Computed values

Within r2SCAN meta-GGA, CdGaTaO5 (C2/c) is found to have a formation energy of -2.3 eV/atom.

Within r2SCAN meta-GGA, Na4UO2(CO3)3 (Cc) is found to have a formation energy of -2.2 eV/atom.

Within r2SCAN+U, copper(II) diselenite (Pbcn) is found to have a formation energy of -0.8 eV/atom.

Within r2SCAN meta-GGA, Ca2TiO4 (P21/c) is found to have a formation energy of -3.3 eV/atom.

RbTlGeI4 (I4mm) was studied in r2SCAN+rVV10, where its formation energy equals -0.8 eV/atom.

Within r2SCAN+rVV10, La5Sb3 (P63/mcm) is found to have a formation energy of -1.2 eV/atom. When La5Sb3 (P63/mcm) is measured, the formation enthalpy is -853.7 kJ/mol (300 K, direct-reaction isoperibol calorimetry).

ordered W0.8125Mo0.1875 (Amm2) was studied in r2SCAN meta-GGA, where its formation energy equals 0.0 eV/atom.

Within r2SCAN+rVV10, Cs4AgAuBr2 (I4/mmm) is found to have a formation energy of -1.0 eV/atom.

Within r2SCAN meta-GGA, CeMgSbN (P4/nmm) is found to have a formation energy of -1.1 eV/atom.

LiCa2Ge3 (Pnnm) was studied in r2SCAN meta-GGA, where its formation energy equals -0.7 eV/atom.

Within r2SCAN+rVV10, Na3Sm2TbTe6 (C2/m) is found to have a formation energy of -1.6 eV/atom.

Within r2SCAN meta-GGA, La2MgNi4Ge3 (P-4m2) is found to have a formation energy of -0.6 eV/atom.

Within r2SCAN meta-GGA, Y8As3S4 (C2/m) is found to have a formation energy of -1.9 eV/atom.

Within r2SCAN+rVV10, C16H17NO3S (P-1) is found to have a formation energy of -0.2 eV/atom.

SrMgAg2Al (I-4m2) was studied in r2SCAN meta-GGA, where its formation energy equals -0.2 eV/atom.

W3B (Cmcm) was studied in r2SCAN meta-GGA, where its formation energy equals -0.1 eV/atom.

RbK2Gd(AsO4)2 (P-3m1) was studied in r2SCAN meta-GGA, where its formation energy equals -2.2 eV/atom.

Eu3Bi4S9 (Pnma) was studied in r2SCAN+rVV10, where its formation energy equals -1.2 eV/atom.

GdCu3(OH)6Cl3 (P-3m1) was studied in r2SCAN meta-GGA, where its formation energy equals -1.3 eV/atom.

Within r2SCAN+rVV10, C12H13BN8 (P21) is found to have a formation energy of -0.1 eV/atom.

TiVGe (P4/nmm) was studied in r2SCAN meta-GGA, where its formation energy equals -0.6 eV/atom.

LaAsS3 (P21/m) was studied in r2SCAN meta-GGA, where its formation energy equals -1.4 eV/atom.

C20H10N4O4 (Cmce) was studied in r2SCAN+rVV10, where its formation energy equals -0.1 eV/atom.

Within r2SCAN meta-GGA, AuCdSb (F-43m) is found to have a formation energy of -0.1 eV/atom.

Within r2SCAN+rVV10, Cd2As2PI (C2/c) is found to have a formation energy of -0.3 eV/atom.

Tl2HoErSe4 (P2/m) was studied in r2SCAN+rVV10, where its formation energy equals -1.6 eV/atom.

MnPd4Au2 (P1) was studied in r2SCAN meta-GGA, where its formation energy equals -0.3 eV/atom.

Pd5Se (Cmmm) was studied in r2SCAN meta-GGA, where its formation energy equals 0.0 eV/atom.

Within r2SCAN+rVV10, niobium oxide trichloride (P42/mnm) is found to have a formation energy of -2.0 eV/atom. As measured, it has a formation enthalpy of -210.5 kcal/mol (298 K).

Within r2SCAN meta-GGA, Sc4AgZn3 (P4/mmm) is found to have a formation energy of -0.4 eV/atom.

nickel(IV) fluoride (C2/m) was studied in r2SCAN+U+rVV10, where its formation energy equals -1.3 eV/atom.

Within r2SCAN meta-GGA, Cu2Au8In (C2/m) is found to have a formation energy of -0.1 eV/atom.